In the lab, IrAsSe (pyrite-type derivative) shows a density of 10.97 g/cm³ (298 K, X-ray density). At the r2SCAN+rVV10 level, IrAsSe (Pmn2₁) shows a density of 10.52 g/cm³, an energy above competing phases of 36 meV/atom and a cohesive energy of 5.05 eV/atom. At the PBE level, KICl₂ (P6₃/mmc) shows an energy of formation of -1.1 eV per atom. According to r2SCAN+rVV10, CsK₂As₇P₄ (P1̄) has an energy of formation of -0.3 eV per atom. According to r2SCAN+rVV10, CdSnS₃ (R3̄) has a frequency of the strongest Raman line of 336 cm⁻¹, a scattering efficiency of the strongest Raman line above 50 cm⁻¹ of 3829.0 10⁻⁹ per cm and steradian, a scattering efficiency of all the Raman lines above 50 cm⁻¹, longitudinal ones aside of 6506.5 10⁻⁹ per cm and steradian, a share of the strongest Raman line in the area of all above 50 cm⁻¹, longitudinal ones aside of 59 % and a highest vibration at Γ, without the longitudinal shift of 347 cm⁻¹. At the r2SCAN level, Ti₂NH (R3̄m) shows an energy of formation of -1.2 eV per atom. According to QSGW, Y2CS (R-3m) has a calculated band gap of 0.7 eV. Experimentally, PbI2 (P-3m1) has a static permittivity of 20.8. At the r2SCAN+rVV10 level, 6R-PbI₂ shows a static permittivity of 16. At the r2SCAN+rVV10 level, Fe₃Rh₂Ge (P3̄m1) shows an energy of formation of -0.3 eV per atom. At the r2SCAN level, NaAu3S2 (R-3m) shows an electronic permittivity of 4.97, a lowest optical vibration at Γ of 35 cm⁻¹ and a highest vibration at Γ, with the longitudinal shift of 358 cm⁻¹. When BaCu2S2 (Pnma) is measured, the volume is 19.67 Å³/atom (diffraction). At the r2SCAN, at 300 K with vibrations level, BaCu2S2 (I4/mmm) shows a volume at 300 K with vibrations by r2SCAN of 19.56 Å³ per atom. At the PBEsol level, La₃GaBr₃ (Pm3̄m) shows a product of λ and the phonons' mean square energy of 27 meV² and a logarithmic mean energy of the phonons that couple of 11.5 meV. At the r2SCAN, for the best-conducting or the mean polarisation level, Ca₂ScS₃ (P3̄m1) shows a photon energy at which transitions between bands give an ε2 of 1 for the best-conducting or the mean polarisation of 1.00 eV and an energy of the lowest plasmon for the best-conducting or the mean polarisation of 1.73 eV. At the DD-r2SCANH with spin-orbit coupling level, K₂BaSnTe₄ (I4̄2m) shows an excess of the least direct gap over the band gap by DD-r2SCANH of 0.03 eV. According to an optimally tuned hybrid (PBE-based, with a spin-orbit correction), BiSbF₆ (Pm) has a calculated excess of the least direct gap over the band gap, by the optimally tuned hybrid of 0.19 eV. According to Boltzmann equation in PET-MAD, on a structure that the potential relaxed and DFT didn't, Na₂HgHfO₄ (P2/c) (temperature: 300) has a share of the lattice thermal conductivity that is tunnelling between modes at 300 K by the Boltzmann equation in a learned potential of 10 %, a share of the heat-carrying phonons' scattering that is by four-phonon collisions at 300 K by the Boltzmann equation in a learned potential of 7 % and a free path beyond which half of the heat is carried at 300 K by the Boltzmann equation in a learned potential of 15.8 nm. At the PBEsol, Reuss's bound at 300 K level, NbBe2 (Fd-3m) shows a Reuss bulk modulus at 300 K by PBEsol of 156 GPa.